Computed values

CoPd2Sb8 (P-1, no. 2) by SevenNet-0 (machine-learned potential) (remark: doubtful: it relaxed to a cell whose proportions differ from the given one's by over 8%; without LO-TO splitting) -> highest Γ-point phonon frequency 194 cm⁻¹
MgY2S3 (P-3m1, no. 164) by DFT (PBEsol) (remark: without LO-TO splitting) -> highest Γ-point phonon frequency 349 cm⁻¹
tetragonal CsO2, +1.2% equibiaxial strain in (001) by optB88-vdW (remark: without LO-TO splitting) -> highest Γ-point phonon frequency 1112 cm⁻¹; vs measured: unstrained CsO2 (I4/mmm): highest zone-centre phonon = 1137 cm⁻¹ (300 K, Raman)
Mg2Hg5S5Se2 (Cm, no. 8) by PET-OMat-S (machine-learned potential) (remark: without LO-TO splitting) -> highest Γ-point phonon frequency 320 cm⁻¹
Nb3InN (Cmcm, no. 63) by PET-MAD-S 1.6 (machine-learned potential) (remark: without LO-TO splitting) -> highest Γ-point phonon frequency 599 cm⁻¹
Ag2HgSnSTe3 (Cc) by PET-OMAD-S (machine-learned potential) (remark: without LO-TO splitting) -> highest Γ-point phonon frequency 288 cm⁻¹
C6H28N6S6Ge2 (P-1), on the lattice of C6H28N6S6Sn2 by r2SCAN meta-GGA (remark: doubtful: the cell isn't fully relaxed; without LO-TO splitting) -> highest Γ-point phonon frequency 3427 cm⁻¹
KNCO (R3m, no. 160) by vdW-DF2 (remark: without LO-TO splitting) -> highest Γ-point phonon frequency 2167 cm⁻¹
RbTiSe2 (C2/c, no. 15) by PET-OMat-S (machine-learned potential) (remark: without LO-TO splitting) -> highest Γ-point phonon frequency 345 cm⁻¹
VTi2Si2C5 (P3m1, no. 156) by MACE-MPA-0 (machine-learned potential) (remark: without LO-TO splitting) -> highest Γ-point phonon frequency 708 cm⁻¹
Fe2Ru9Pd (P4/mmm, no. 123) by PET-OMat-S (machine-learned potential) (remark: without LO-TO splitting) -> highest Γ-point phonon frequency 233 cm⁻¹
HfZr2N3 (P21/m) by r2SCAN meta-GGA (remark: without LO-TO splitting) -> highest Γ-point phonon frequency 519 cm⁻¹
Al4CN2Se (I-42m, no. 121) by DFT (PBEsol) (remark: without LO-TO splitting) -> highest Γ-point phonon frequency 801 cm⁻¹
Fe2CoNi (P4/mmm) by MACE-MPA-0 (machine-learned potential) (remark: without LO-TO splitting) -> highest Γ-point phonon frequency 248 cm⁻¹
C6FI2N3O6 (C2, no. 5) by rVV10 (remark: without LO-TO splitting) -> highest Γ-point phonon frequency 1505 cm⁻¹
BaAgAl3 (I4mm, no. 107) by DFT (PBEsol) (remark: without LO-TO splitting) -> highest Γ-point phonon frequency 286 cm⁻¹